According to PBE+D3(BJ), γ-GaSe (+3% biaxial strain in the (0001) plane) has a length of lattice vector a of 3.893 Å, a c-axis lattice parameter of 23.30 Å, a theoretical density of 4.844 g/cm3, a mean nearest-neighbour (NN) spacing of 2.485 Å, a min. Ga–1NN distance of 2.456 Å and a first-shell Ga bond distance (max.) of 2.515 Å. Experimentally, unstrained GaSe (phase not stated) has a density of 5.03 g/cm³ (298 K). Experimentally, unstrained GaSe (γ (3R), R3m) has a = 3.755, c = 23.91 Å.
According to PBE, Zr2Ni3Ga in P63/mmc has a formation enthalpy of -0.52 eV atom⁻¹.
At the r2SCAN level, monoclinic Cd1 Mg2 O6 Zn3 in Cm (-1.5% uniaxial strain along [001]) shows an effective mass of electrons of 0.25 m_e.
According to r2SCAN, Ruddlesden–Popper Li2SrNb2O7 in Cmcm (remark: doubtful: the cell may not be fully relaxed) has a calculated E_g of 2.24 eV.
According to PBEsol, orthorhombic Al2 Hf3 Ni1 Ti3 in Amm2 has a total density of states (TDOS) at E_F of 1.118 states/eV per atom.
At the PW91 level, tetragonal O6 Sn1 Sr2 Ti1 in P4/mmm (remark: doubtful: it includes the strain energy of another functional's geometry) shows a formation enthalpy of -2.75 eV atom⁻¹.
At the HSE06 level, a two-dimensional (2D) nanosheet of Se2 Zr1 shows a calculated lowest direct band-gap energy E_dir of 1.854 eV.
According to PBE+U, LiCoO2 in Fd-3m has an atomic volume of 8.1 Å^3/atom. In experiments on LiCoO2 (R-3m), the volume is 8.04 Å³/atom (298 K, diffraction).
At the PET-OMat-S (machine-learned potential) level, cubic Dy1 Fe4 Lu1 in F-43m shows a formation enthalpy of -0.12 eV atom⁻¹.
At the PBEsol level, dolomite-type BaB2TiO6 (+2% uniaxial strain along [0001]) shows a length of lattice vector a of 5.008 Å, a c-axis lattice parameter of 16.63 Å, a theoretical density of 4.177 g/cm3, a mean nearest-neighbour (NN) spacing of 1.571 Å, a min. O–1NN distance of 1.377 Å and a first-shell O bond distance (max.) of 1.377 Å. Measurements on unstrained BaB2TiO6 (R-3) find a = 5.026, c = 16.397 Å (single crystal, single-crystal X-ray diffraction).
According to RPBE, trigonal Al5 In1 N6 in P3m1 (+3.6% shear strain between [0001] and [11-20]) has a hole conductivity effective mass (directional harmonic mean) of 0.831 m_e.
According to PET-OMat-S (machine-learned potential), Zr4CN3 in R-3m (+2.4% biaxial strain in the (0001) plane, other dimensions held) has a strain energy per atom of 23.17 meV atom⁻¹ and a mean in-plane stress (negative in compression) of 11.90 GPa.
According to WC, Si2GeO6 in C222 (remark: doubtful) has a hole conductivity effective mass (directional harmonic mean) of 2.748 m_e.
At the PBE level, tetragonal Co1 Ga5 Ti1 in P4/mmm (at 6 GPa) shows a volume change of -4.788 %.
According to PBEsol, cubic Ag1 Cl6 Cs2 Y1 in Fm-3m (+1% biaxial strain in the (001) plane) has a strain energy per atom of 0.633 meV atom⁻¹ and a mean in-plane stress (negative in compression) of 0.397 GPa.
At the RPBE level, tetragonal Bi1 O2 Sc1 Se1 in I4mm shows a calculated E_g of 1.31 eV.
At the r2SCAN level, cubic O1 S1 Sn1 in P2_13 shows a bulk modulus K of 115 GPa.
At the r2SCAN level, monoclinic Fe1 O5 P1 Sr1 in C2 shows a magnetization M of 0.21 μ_B/atom.
At the PET-MAD-S 1.6 (machine-learned potential) level, GaAl2As3 in Imm2 (+3% biaxial strain in the (001) plane) shows a strain energy per atom of 12.87 meV atom⁻¹ and a mean in-plane stress (negative in compression) of 2.955 GPa.
According to PET-MAD-S 1.6 (machine-learned potential), rhombohedral Pd4 Y3 in R-3 (+3% uniaxial strain along [0001]) has an atomic volume of 20.9 Å^3/atom.
At the r2SCAN0 level, Na6SiWO8 in P2 (-1% biaxial strain in the (100) plane) shows a calculated E_g of 5.57 eV.
At the SevenNet-l3i5 (machine-learned potential) level, orthorhombic Al1 Nb1 O6 Pb2 in Pmm2 shows an atomic volume of 12.8 Å^3/atom.
At the PBEsol level, Zr3AlC2 MAX phase in P63/mmc shows an atomic volume of 15.6 Å^3/atom.
According to PBE, monoclinic As2 Ga3 In1 N2 in Pm (at 4 GPa) has a length of lattice vector a of 6.093 Å, a b-axis lattice constant of 3.647 Å, a c-axis lattice parameter of 6.364 Å, a theoretical density of 5.893 g/cm3, a mean nearest-neighbour (NN) spacing of 2.102 Å and a min. As–1NN distance of 2.359 Å.